Computed values

AlBNP (P-6m2) (-0.8% biaxial strain in the (0001) plane) was studied in PBE+D3(BJ) (remark: doubtful), where its low-frequency dielectric constant equals 15.9.

ordered Mg₀.₄Zn₀.₆O (No. 44) (-3% isotropic strain within the (010) plane) was studied in PBEsol, where its V/N equals 11.5 Å3/atom.

Within PBEsol, Pb₃S₂Se (No. 63) is found to have a directional harmonic mean hole mass ⟨1/m_h*⟩⁻¹ of 0.129 mₑ.

Within PBEsol, Ti₂NbTaSi₄ (No. 47) (-1.6% isotropic strain within the (010) plane) (remark: doubtful: the k-mesh, or the interpolation on it, may be too coarse) is found to have a near-Fermi-level density of states (DOS, window half-width ≈ 0.2 eV) of 0.532 states/eV per atom.

Ca₂SbTaO₆ (No. 87) was studied in PBE, where its a-axis length equals 5.780 Å, its lattice parameter c equals 8.361 Å, its crystal density equals 5.692 g/cm³ and its average nearest-neighbor distance ⟨d_NN⟩ equals 2.117 Å.

NbWSe2Te2 (P-6m2) was studied in PBE, where its calculated E_g equals 0.00 eV.

In3Ga3WO12 (R3) was studied in PBE, where its directional harmonic mean hole mass ⟨1/m_h*⟩⁻¹ equals 4.397 mₑ.

PbSi4Ge5 (Imm2) was studied in PBEsol, where its calculated E_g equals 0.00 eV.

Ba₂SrTi₃O₉ (No. 99) (-1.6% isotropic strain within the (001) plane) was studied in rigid-ion Morse (force field) (remark: doubtful), where its strain energy E_s equals 4.745 meV per atom and its direction-averaged in-plane stress σ_ip (positive for tension) equals -3.864 GPa.

Within SevenNet-0+D3(BJ) (machine-learned potential), ordered ZnS₀.₅Se₀.₅ (No. 115) (-1.6% isotropic strain within the (001) plane) is found to have a V/N of 20.8 Å3/atom.

InGaSSe (No. 160) (+3% axial strain along [11-20] at fixed cross-section) was studied in r2SCAN+D3(BJ), where its calculated direct band gap equals 1.012 eV.

Within B3PW91, Ge4SSe3 (Pmm2) (at 6 GPa) (remark: doubtful: the run may have ended in a false, metastable or unconverged electronic or spin state) is found to have a calculated E_g of 0.00 eV. When GeS0.25Se0.75 (alloy, Pnma) is measured, the band gap is 1.27 eV (nanostructure, diffuse reflectance).

Within PBE, CSi₇ (No. 146) (remark: without LO-TO splitting) is found to have a top zone-centre optical mode of 657 1/cm.

Ca₂BiTaO₆ (No. 87) (at a pressure of 2 GPa) was studied in optB88-vdW, where its directional harmonic mean hole mass ⟨1/m_h*⟩⁻¹ equals 0.533 mₑ.

Within PBEsol, ThCr2Si2 (I4/mmm) is found to have a net spin moment of 0.00 μ_B/atom.

Within HSEsol, Mg₃SeTe₂ (No. 156) is found to have a calculated E_g of 2.58 eV.